Calculated properties

Calculations on MoI$_2$ in #64 with rVV10 yield a magnetic moment of 0.0 μB/atom.
With r²SCAN+D4, we obtain for B2 YRh in Pm-3m a formation energy of -0.9 eV/atom. In experiments on YRh (Pm-3m), the formation enthalpy is -152 kJ/mol (298 K, high temperature calorimetry).
With LAK, we obtain for RbAuI$_3$ in #12 a formation energy of -0.8 eV/atom.
Calculations on RhPb in #191 with RPBE yield a lattice constant a of 5.800 Å and a lattice constant c of 4.559 Å. In the lab, it shows a = 5.678, c = 4.428 Å (diffraction).